Simulation summary

- triclinic Ge4RuP4 in P1, -3% (001) biaxial strain: vdW-DF3-opt2 E(ε) − E(0) 23.20 meV/atom, avg. in-plane stress (+ = tension) -6.995 GPa
- beta-NaFeO2-type ZnGeN2: revPBE0 computed lowest direct bandgap 3.990 eV [experiment: band gap = 3.3 eV (orthorhombic, direct)]
- Zn3GaAlS6 in R3m: HISS computed electronic band gap 0.81 eV
- LuTaS4 in C2/c: r²SCAN+SOC (remark: doubtful: it includes the strain energy of another functional's geometry) formation energy -1.53 eV/atom
- monoclinic BaN2 in C2/c, lattice parameters set to RaN2 values: PET-MAD-S 1.6 (machine-learned potential) (remark: without LO-TO splitting) top zone-centre optical mode 1571 cm^-1
- KRbLi2ZrTe4 in P2: PET-OMAD-S (machine-learned potential) Debye temperature from elastic constants 140.1 K
- CrSi2-type NbGe2: vdW-DF3-opt1 (remark: doubtful: the average over energy may be far from the value at the Fermi level itself, and can even change the other way) electronic DOS in a window of about ±0.2 eV centered on the Fermi energy 0.416 states/eV per atom
- MgCdZn2O4 in Pmm2: PBEsol (remark: without LO-TO splitting) top zone-centre optical mode 546 cm^-1
- monoclinic Mo2S3Se in Pm: LDA average volume per atom 17.5 Å^3/atom
- monoclinic TeOBr2I2 in C2/m, lattice parameters set to WOBr2I2 values: rMS-RPBEl electronic DOS in a window of about ±0.2 eV centered on the Fermi energy 0.661 states/eV per atom
- hexagonal Ni3Ag2Bi in P-6m2, lattice parameters set to Ni3In2Bi values: PBEsol electronic DOS in a window of about ±0.2 eV centered on the Fermi energy 0.811 states/eV per atom
- tetragonal GdFe2Si2 in I4/mmm: PBEsol average volume per atom 14.6 Å^3/atom
- fluorite TiO2 in Fm-3m: rSCAN (remark: doubtful: it includes the strain energy of another functional's geometry) formation energy -3.04 eV/atom [experiment: TiO2 (rutile, P42/mnm): formation enthalpy = -944 kJ/mol (298 K)]
- orthorhombic PtNO2F6 in Cmmm, external pressure of 1.5 GPa: HSE06+D3(BJ) average volume per atom 12.6 Å^3/atom
- cubic Mg2Ag6B in Fm-3m: r2SCAN average volume per atom 16.8 Å^3/atom
- α-SnS in Pnma, external pressure of 1.5 GPa: vdW-DF3-opt1 computed electronic band gap 0.61 eV [experiment: SnS (Pnma) at ambient pressure: band gap = 1.06 eV (single crystal, XPS and inverse photoemission)]